Calculated properties

| Compound | Space group | Case | Functional | Remark | Maximum zone-center phonon frequency (no LO-TO splitting) [1/cm] | lab value |
|---|---|---|---|---|---|---|
| LaZn2Al2 | I4/mmm | - | GGA-PBEsol | without LO-TO splitting | 273 | - |
| CsNaOsO4 | I-4 | on the lattice of RbNaOsO4 | r²SCAN | without LO-TO splitting | 906 | - |
| AgCu2AsTe4 | I-42m | (001) biaxial strain, ε = +1.6% | GGA-PBEsol | without LO-TO splitting | 192 | - |
| Ni5Ge | C2/m | - | GGA-PBEsol | without LO-TO splitting | 298 | - |
| Li2CdSiSe4 | I-4 | -2.4% uniaxial strain along [100] | r²SCAN | without LO-TO splitting | 413 | - |
| CaBi2ZrO6 | R-3 | - | MACE-MPA-0 (machine-learned potential) | without LO-TO splitting | 620 | - |
| TaS | P63/mmc | - | r²SCAN | without LO-TO splitting | 376 | - |
| L10 VRh | - | - | r²SCAN | without LO-TO splitting | 257 | - |
| ScInCdAl | Pmmm | - | HSE | without LO-TO splitting | 252 | - |
| Ta4Pd5Pt | Cmmm | - | PET-OMat-S (machine-learned potential) | without LO-TO splitting | 193 | - |
| IrGe | P213 | - | MACE-MPA-0 (machine-learned potential) | without LO-TO splitting | 194 | - |
| ZnAsI | Cmcm | - | r2SCAN+D3(BJ) | without LO-TO splitting | 273 | - |
| Pt2Mo-type MoNi2 | - | - | HSE | without LO-TO splitting | 264 | - |
| Li2BaCaAs2 | P-3m1 | on the lattice of Li2BaCaP2 | GGA-PBEsol | without LO-TO splitting | 436 | - |
| ZrNiCuAl | P-6m2 | - | PET-OMat-S (machine-learned potential) | without LO-TO splitting | 323 | - |
| WCo2Ni | P4/mmm | - | PET-OMat-S (machine-learned potential) | without LO-TO splitting | 246 | - |
| In3Al3Sb2As4 | P3m1 | (11-20) biaxial strain, ε = -1% | GGA-PBEsol | without LO-TO splitting | 367 | - |
| InGa5As6 | P3m1 | - | r²SCAN | without LO-TO splitting | 278 | - |
| Pb2MgSnTe4 | P2/m | - | r²SCAN | without LO-TO splitting | 160 | - |
| Ba2LiO2Br | R-3m | - | SevenNet-0 (machine-learned potential) | without LO-TO splitting | 705 | - |
| Cs3AuI2 | I4/mmm | - | PET-MAD-S 1.6 (machine-learned potential) | without LO-TO splitting | 72 | - |
| Sr3Al2As3P | C2 | uniaxially strained by -1.2% along [100] | r²SCAN | without LO-TO splitting | 389 | - |
| Lu2InBiO6 | R3 | - | MACE-MPA-0+D3(BJ) (machine-learned potential) | without LO-TO splitting | 598 | - |
| HgZn2CdSSe3 | Cm | (001) biaxial strain, ε = +1.5% | r²SCAN | without LO-TO splitting | 264 | - |
| δ-Pd2Al3 | - | - | PET-OMat-S (machine-learned potential) | without LO-TO splitting | 325 | - |
| PbHg2ZnTe4 | R3m | - | GGA-PBEsol | without LO-TO splitting | 168 | - |
| TiAuAl2 | P4/mmm | - | GGA-PBEsol | without LO-TO splitting | 350 | - |
| Co2NiSn4 | R-3m | - | MACE-MPA-0 (machine-learned potential) | without LO-TO splitting | 205 | - |
| ordered ZnS0.8Te0.2 | R3m | - | HSE | without LO-TO splitting | 338 | - |
| zinc-blende BeSe | F-43m | +4.5% shear strain between [001] and [110] | r²SCAN | without LO-TO splitting | 511 | BeSe (F-43m): highest zone-centre phonon 501 cm⁻¹ (film, Raman scattering) |
| TaMoW2 | Fm-3m | - | HISS | without LO-TO splitting | 239 | - |
| KAgTiF6 | P312 | on the lattice of KAgZrF6 | r²SCAN | without LO-TO splitting | 579 | - |